Formula & Space group & Case & Theory & Remark & Result & measured \\
\hline
SiGeO$_4$ & F-43m, #216 & (1,1) superlattice & PBEsol & - & volume per atom 18.9 A^3/atom & - \\
SnSSe & - & sheet, 2L, θ = 180°, Se atop S & PET-OMat-S+D3(BJ) (machine-learned potential) & - & bilayer E$_{bind}$ per unit area 0.197 J/m2 & - \\
WSSe & - & sheet, 2L, θ = 180°, Se atop S & vdW-DF & doubtful & VBM depth below vacuum 5.96 eV & - \\
Pd$_2$Fe$_2$CoPtNi$_2$ & Pmmm, #47 & (1,1) superlattice & r2SCAN & - & average DOS within approximately ±0.4 eV of the Fermi level 0.579 states/eV per atom; spin polarization ratio near the Fermi energy -56.47 %; largest local spin magnetic moment μ$_{spin}$ 3.535 Bohr magnetons & - \\
AgCu$_2$In & P4/mmm, #123 & - & r2SCAN & - & formation enthalpy 0.04 eV atom⁻¹ & - \\
PdCl2 & R-3m & - & LDA & - & formation enthalpy -0.45 eV atom⁻¹ & PdCl2 (phase not stated): formation enthalpy = -198.7 kJ/mol (298 K) \\
Pd & Fm-3m, #225 & - & PBE & - & ħω_p (directional average) 7.065 eV; direction-averaged ρλ 4.298 10⁻¹⁶ Ω m² & plasma energy = 5.46 eV (Drude fit by eye to infrared optical constants) \\
GaSe & - & sheet, two layers, parallel, Se over Ga & r2SCAN & - & VBM depth below vacuum 5.75 eV & - \\
GeSb2S4 & - & sheet, two layers, turned 180°, S over Sb & PBE+SOC & - & average DOS within approximately ±0.2 eV of the Fermi level 0.103 states/eV per atom & - \\
HfSnGeSiO$_8$ & P2, #3 & (2,2) superlattice & MACE-MPA-0 (machine-learned potential) & - & volume per atom 10.3 A^3/atom & - \\
InGaSSe & - & sheet, parallel-stacked bilayer, Se on top of S & PBE+D3(BJ) & - & bilayer E$_{bind}$ per unit area 0.188 J/m2 & - \\
Cd2MnNiO4 & P3m1 & 2 + 2 superlattice & PBE & not the ground state; doubtful: it includes the strain energy of another functional's geometry & formation enthalpy -0.86 eV atom⁻¹ & - \\
Sb$_2$Se$_3$ & - & sheet & PBE0@PBE & - & electron affinity (EA) 4.39 eV & - \\
Ti$_2$Cr$_2$CN$_3$ & Cmmm, #65 & (1,1) superlattice & PBEsol & - & magnetic moment 0.35 Bohr magnetons per atom & - \\
Ga2AsP & P-4m2 & 2 + 2 superlattice & PBE & - & θ$_D$ from the mean sound velocity 370.1 K & - \\
tetragonal Pb2Sn2TeSSe2 & P4/mmm, No. 123 & 3/3 superlattice & r²SCAN+rVV10 & - & calculated band gap 0.00 eV & - \\
WN & P6$_3$/mmc, #194 & - & PW91 & - & average DOS within approximately ±0.4 eV of the Fermi level 0.429 states/eV per atom & - \\
PdCuSnBi & P3m1 & - & r²SCAN+rVV10 & - & average DOS within approximately ±0.4 eV of the Fermi level 0.371 states/eV per atom & - \\
NbWGeSi$_3$ & Cm, #8 & - & r2SCAN & - & formation enthalpy -0.29 eV atom⁻¹ & - \\
HCdOCl & P63mc & - & r2SCAN & doubtful: it includes the strain energy of another functional's geometry & formation enthalpy -1.27 eV atom⁻¹ & formation enthalpy = -498 kJ/mol (powder, 298 K, observed value from the National Bureau of Standards thermochemical tables) \\
Li2AgBi & F-43m & - & revTPSS & - & average DOS within approximately ±0.4 eV of the Fermi level 0.099 states/eV per atom & - \\
In$_4$Sb$_3$As & Cm, #8 & - & MACE-MPA-0+D3(BJ) (machine-learned potential) & - & formation enthalpy -0.07 eV atom⁻¹ & - \\
InTe & - & sheet & r²SCAN+rVV10 & - & electron affinity (EA) 3.75 eV & - \\
InGaNAs & Pc, #7 & (2,2) superlattice & MACE-MPA-0 (machine-learned potential) & - & Hill-averaged shear modulus G$_H$ 26.40 GPa; Young's modulus (Voigt–Reuss–Hill average) 70.62 GPa; Poisson's ratio ν$_H$ in the Hill approximation 0.337; empirically estimated Vickers hardness 3.987 GPa; v$_L$ (polycrystal) 4.288 km/s; transverse elastic wave velocity in the polycrystal 2.125 km/s & - \\